Formula & Symmetry & System & Theory & Volume [Å³/atom] & measured \\
\hline
trigonal Mg6SeS2Te3 & P31m, No. 157 & +1% equibiaxial strain in (0001) & HSE06 & 29 & - \\
monoclinic Lu2Br5 & P21/m, No. 11 & -1.5% strain applied along the [010] axis & r2SCAN+D3(BJ) & 28 & - \\
Ni3In & Pm-3m & - & PBEsol & 12 & - \\
trigonal KNiGaF6 & P312, No. 149 & - & BEEF-vdW & 16 & - \\
tetragonal Rh3Ir5 & I-4m2, No. 119 & - & PBEsol & 14 & - \\
C16H12N2O8PtS4 & P-1 & at 6 GPa & r2SCAN+rVV10 & 9 & C16H12N2O8PtS4 (P-1) at ambient pressure: volume 11.49 Å³/atom (173 K, diffraction) \\
YAgSeTe & R-3m & - & PBEsol & 26 & - \\
Pd6NiBi & P4/mmm & - & LDA & 15 & - \\